Simulation summary

compound, space group, theory, result, experiment
Li₂CsI₃, "Cmcm, no. 63", HSE06 hybrid DFT, calculated min. direct gap 5.10 eV; calculated energy gap including spin-orbit interaction 4.76 eV, -
TlSbSi2Se6, P-1, HSE06 hybrid DFT, calculated min. direct gap 2.59 eV; calculated energy gap including spin-orbit interaction 2.47 eV, -
MoMg₃O₆, "R3̄, no. 148", HSEsol, calculated min. direct gap 4.09 eV; calculated energy gap including spin-orbit interaction 3.97 eV; calculated density 4.16 g cm⁻³; energy above the convex hull of competing phases 56 meV per atom, -
VTa₂LaO₉, "P2₁, no. 4", HSE06 hybrid DFT, calculated min. direct gap 3.81 eV, -
Ti₂YLaS₆, "P2₁/m, no. 11", HSE06 hybrid DFT, calculated min. direct gap 1.99 eV, -
CuK₂As, "Cmcm, no. 63", HSE06 hybrid DFT, calculated min. direct gap 2.02 eV; calculated energy gap including spin-orbit interaction 1.87 eV, -
calcium plumbate, "Pbam, no. 55", HSE06 hybrid DFT, calculated min. direct gap 3.01 eV; calculated energy gap including spin-orbit interaction 2.75 eV, "band gap = 2.94 eV (orthorhombic, powder)"
Ta₂Hg₂O₇, "Fd3̄m, no. 227", HSE06 hybrid DFT, calculated min. direct gap 2.68 eV; calculated energy gap including spin-orbit interaction 2.00 eV; calculated density 10.12 g cm⁻³; energy above the convex hull of competing phases -16 meV per atom, band gap = 1.8 eV (n-type electrode)
PdAlGeIrTe₂, "P2₁/c, no. 14", HSE06 hybrid DFT, calculated min. direct gap 0.92 eV, -
Cm₃TaO₇, "C222₁, no. 20", HSE06 hybrid DFT, calculated min. direct gap 4.48 eV, -
zirconium(IV) nitride, "C2/m, no. 12", HSE06 hybrid DFT, calculated min. direct gap 1.74 eV, "Zr3N4 (cubic Th3P4 type, I-43d): band gap = 1.6 eV (direct; spectroscopy combined with theory, soft X-ray spectroscopy)"
Ca₃NaGeSe₃, "I4̄3m, no. 217", HSE06 hybrid DFT, calculated min. direct gap 2.32 eV; calculated energy gap including spin-orbit interaction 2.13 eV, -
GeAs2Te4, Pmn21, HSE06 hybrid DFT, calculated min. direct gap 0.24 eV, -
LuPaO4, P4/mmm, HSE06 hybrid DFT, calculated min. direct gap 4.25 eV; calculated density 10.44 g cm⁻³, -
Sc₂Ca₂O₅, "R3̄m, no. 166", HSE06 hybrid DFT, calculated min. direct gap 5.50 eV, -
Na₄Si₃B₃O₁₂Br, "P4̄3n, no. 218", HSE06 hybrid DFT, calculated min. direct gap 6.96 eV, -